First-principles data

Formula; Space group; Case; measured; Method; Remark; Result
TiSi3O8; P-4m2; Pmm2 order; -; r²SCAN; -; "cell parameter a 5.377 angstrom; c-axis length 7.714 angstrom; ρ 1.937 g cm⁻³; average nearest-neighbor distance 1.625 angstrom"
ScSbSe₂Te; #160; -; -; PBE+D3(BJ); -; "ρ 5.652 g cm⁻³; average nearest-neighbor distance 2.760 angstrom; cell parameter a 4.009 angstrom; c-axis length 28.64 angstrom; mean Sc-site bond distance (CN = 6) 2.815 angstrom"
Ca₂BiNbO₆; #38; -; -; SevenNet-0 (machine-learned potential); -; ΔE_f -2.4 eV per atom
ScHO₂; #194; -; -; r²SCAN+D3(BJ); -; energy per atom referenced to the R3̄m structure 2.34 meV/atom
ordered NbVW₀.₅Mo₀.₅; #12; -; -; GGA-PBE; -; mean Nb-site bond distance (CN = 16) 3.068 angstrom
PdTaNbSe6; -; sheet, on the lattice of PdTaNbS6; -; GGA-PBE; -; "average nearest-neighbor distance 2.527 angstrom; z_max − z_min of the atomic positions 4.066 angstrom; mean Se-site bond distance (CN = 3) 2.591 angstrom"
ScNbC₂; #166; -; -; GGA-PBEsol; -; "electronic density of states near the Fermi level (within about 0.2 eV) 0.161 states/eV per atom; mean Fermi velocity ⟨v_F⟩ 5.358 10⁵ m/s"
Sr₂BiNbO₆; #123; -; -; SevenNet-0 (machine-learned potential); -; lowest zone-center optical phonon frequency (negative if imaginary) -197.1 cm^-1
NbSbBr; #187; (0001) in-plane biaxial strain of +1%; -; DFT-LDA; -; electronic density of states near the Fermi level (within about 0.2 eV) 0.691 states/eV per atom
TaW₂Mo₂C₅; #156; under 4.5 GPa pressure; -; GGA-PBE; -; volume strain ε_V -1.253 %
HfVSiGe; #25; (001) in-plane biaxial strain of +3.6%; -; GGA-PBEsol; -; "electronic density of states near the Fermi level (within about 0.2 eV) 0.496 states/eV per atom; strain-induced change in total energy 26.97 meV/atom; avg. in-plane stress (+ = tension) 8.132 GPa"
Si2N2O; Cmc21; at 5 GPa; Si2N2O (Cmc21) at ambient pressure: volume 11.82 Å³/atom (diffraction); GGA-PBEsol; -; V/N 11 A^3/atom
Zr₅VN₆; #12; -; -; GGA-PBEsol; -; "electronic density of states near the Fermi level (within about 0.4 eV) 0.380 states/eV per atom; spin polarization P close to the Fermi level 10.74 %; largest local spin magnetic moment μ_spin 1.398 Bohr magnetons"
wurtzite SiC; -; under uniaxial strain of -0.5% in the [0001] direction; unstrained SiC (3-layer polytype, F-43m): highest zone-centre phonon 795 cm⁻¹ (Raman); Tersoff (force field); without LO-TO splitting; highest optical phonon frequency at Γ 1001 cm^-1
luzonite Ga₀.₇₅Al₀.₂₅As; -; under 6 GPa pressure; -; GGA-PBEsol; -; V/N 21 A^3/atom
HgS; #186; under uniaxial strain of -2% in the [112̄0] direction; -; GGA-PBEsol; -; average transverse strain 0.743 %
Ta5C6; P63/mcm; -; -; SevenNet-0 (machine-learned potential); -; lowest zone-center optical phonon frequency (negative if imaginary) 88.13 cm^-1
YSc₂In₂N₅; #166; (0001) in-plane biaxial strain of +1.6%, no out-of-plane cell relaxation; -; GGA-PBEsol; -; electron effective mass m* 0.35 mₑ
In₂GeSiO₇; #8; -; -; mBJ; -; electron effective mass m* 0.39 mₑ
ordered InGa₀.₅Al₀.₅O₃; #8; (001) in-plane biaxial strain of +1%; -; GGA-PBE; -; V/N 12 A^3/atom
Ti; #191; -; -; GGA-PBE; -; mean Fermi velocity ⟨v_F⟩ 2.209 10⁵ m/s
Ag5CuIn2; Pmm2; -; -; PET-MAD-S 1.6 (machine-learned potential); -; bulk elastic modulus 82 GPa
PbCaHf₂O₆; #25; -; -; r²SCAN; -; calculated minimum direct band gap 4.131 eV
ordered Ga₀.₅Al₀.₅P; #160; -; -; GFN1-xTB (tight binding); without LO-TO splitting; highest optical phonon frequency at Γ 370 cm^-1